{"compound": "SiO2", "space_group": "Ia-3", "method": "r²SCAN", "V/N [Å³ per atom]": 12.6, "expt.": "SiO2 (P3221): volume = 12.55 Å³/atom (diffraction)"}
{"compound": "D03 Fe3Co", "space_group": "Fm-3m", "method": "r²SCAN", "ΔH_f [eV per atom]": -0.11}
{"compound": "Zr8AgAl2Pb4N4", "space_group": "Pm", "method": "r²SCAN", "ΔH_f [eV per atom]": -0.93}
{"compound": "MgV2O6", "space_group": "C2/m", "method": "r²SCAN", "modulus of rigidity (G) [GPa]": 24, "elastic modulus [GPa]": 61}
{"compound": "Ni6GeP2(10-12) slab", "space_group": "P-62c", "system": "spin-unpolarized", "method": "r²SCAN", "WF [eV]": 4.72}
{"compound": "W2CoIn", "space_group": "Cmcm", "system": "(010) surface", "method": "r²SCAN", "γ_surf [J m-2]": 0.68}
{"compound": "Zr3NbMoMnGe3(001) slab", "space_group": "Immm", "method": "r²SCAN", "WF [eV]": 3.26}
{"compound": "La3CuSiS7", "space_group": "P63", "system": "(11-21) surface", "method": "r²SCAN", "γ_surf [J m-2]": 0.77}
{"compound": "Ag16In7Ga8MoTe16Se16", "space_group": "P2", "method": "HSE", "calculated band-gap energy [eV]": 0.61}
{"compound": "Ti4TaC5", "space_group": "I4/m", "method": "r²SCAN", "density [g cm⁻³]": 6.94, "formation energy with respect to competing phases [meV/atom]": -1, "energy of cohesion [eV per atom]": 7.45, "DOS at E_F [per eV per atom]": 0.20}
{"compound": "RbK2VO4", "space_group": "Pnma", "method": "r²SCAN", "net magnetization [Bohr magnetons per atom]": 0.00}
{"compound": "CuZnSc2GaO6", "space_group": "C2/m", "method": "r²SCAN", "ΔH_f [eV per atom]": -2.59}
{"compound": "Cs11La13N2Se3S20", "space_group": "P1", "method": "r²SCAN", "electronic part of the relative permittivity at the r²SCAN level": 4.75}
{"compound": "Mg2Ru3Al2", "space_group": "I4/mmm", "method": "r²SCAN", "ΔH_f [eV per atom]": -0.37}
{"compound": "CaTi4Ge3O12", "space_group": "R-3", "method": "r²SCAN", "ΔH_f [eV per atom]": -2.66}
{"compound": "Bi2GeTe4", "space_group": "R-3m", "method": "r2SCAN+rVV10", "V/N [Å³ per atom]": 32.5, "expt.": "volume = 29.61 Å³/atom (diffraction)"}
{"compound": "Pd2Ir3Te9", "space_group": "Cmcm", "method": "r²SCAN", "density [g cm⁻³]": 9.32, "formation energy with respect to competing phases [meV/atom]": 126, "energy of cohesion [eV per atom]": 3.79, "DOS at E_F [per eV per atom]": 0.52}
{"compound": "Ga12BiAs11", "space_group": "P3m1", "method": "r²SCAN", "ΔH_f [eV per atom]": -0.40}
{"compound": "Ca4Al2Sb2Se3", "space_group": "R-3m", "method": "r²SCAN", "V/N [Å³ per atom]": 27.2}
{"compound": "Ba8Ga3(111) slab", "space_group": "C2/m", "method": "r2SCAN+rVV10", "γ_surf [J m-2]": 0.52}
{"compound": "Ba8Pb4O15", "space_group": "P4mm", "system": "spin-unpolarized", "method": "HSE", "V/N [Å³ per atom]": 18.6}
{"compound": "NaBa3CuTe4", "space_group": "R3m", "method": "HSE", "calculated band-gap energy [eV]": 1.65}
{"compound": "NaLa4Co2Zn2B2", "space_group": "I4/mmm", "method": "r2SCAN+rVV10", "Wulff-shape surface energy Σγ_hkl A_hkl/ΣA_hkl [J m-2]": 0.79, "relative area of the most exposed facet family in the Wulff construction [%]": 53, "flatness of the Wulff construction": 2.62, "elongation of the Wulff polyhedron": 1, "sphericity of the Wulff shape": 0.80, "energy of formation for a particle 5 nanometres in size [eV per atom]": -0.108}
{"compound": "BaHo2Te4", "space_group": "Pnma", "method": "r2SCAN+rVV10", "remark": "4f levels left out", "calculated band-gap energy [eV]": 1.02}
{"compound": "TiVN2", "space_group": "R-3m", "method": "r²SCAN", "net magnetization [Bohr magnetons per atom]": 0.00}
{"compound": "Li4YbMg4(110) slab", "space_group": "I4/mmm", "method": "r²SCAN", "remark": "on (110), next to Li, Mg and Yb", "adsorption energy ΔE_ads of N2 dissociated into neighboring fragments, calculated with r2SCAN [eV]": -3.44}
{"compound": "Mg2Ni3Pt(111) slab", "space_group": "Cmcm", "method": "r²SCAN", "γ_surf [J m-2]": 1.72}
{"compound": "Na7Fe9O18", "space_group": "P-1", "method": "r2SCAN+U+rVV10", "net magnetization [Bohr magnetons per atom]": 0.00}
{"compound": "Sr2ZrGeO6", "space_group": "Ima2", "method": "r²SCAN", "ΔH_f [eV per atom]": -2.99}
{"compound": "CuBe4AlO6(11-20) slab", "space_group": "P63/mmc", "method": "r2SCAN+U", "γ_surf [J m-2]": 1.52}
{"compound": "Zr3GaC2Bi(0001) slab", "space_group": "P3m1", "method": "r²SCAN", "γ_surf [J m-2]": 0.40}
{"compound": "Ti8C2N5", "space_group": "Immm", "system": "dilute Cu solute", "method": "GGA-PBEsol", "copper heat of solution [eV]": 3.34, "copper solution energy E_sol at saturation [eV]": 3.34, "relaxation volume of the Cu solute [Å³]": -0.2, "solution enthalpy difference (at saturation minus from the element) [eV]": 0.00}